Simulation summary

PBE+D3(BJ) run on rhombohedral ordered InSe0.5S0.5 [R3m, no. 160] finished: atomic volume = 27.4 A^3/atom
BLYP run on rock-salt TiC [Fm-3m] finished: atomic volume = 10.5 A^3/atom [experiment: volume = 10.13 Å³/atom (diffraction)]
GGA-PBE run on BiSbSeTe2, Pb_Bi in a sheet, on 1 of 4 sublattice sites (remark: doubtful: the moment doesn't fit the electron count, so bands are partly filled on this k-mesh) finished: total magnetization of the cell = 0.819 μB, maximum local spin moment = 0.071 μB
SevenNet-l3i5 (machine-learned potential) run on FeNi [R-3m], (11-20) surface, 8.8 Å film finished: E_surf = 1.78 J m⁻²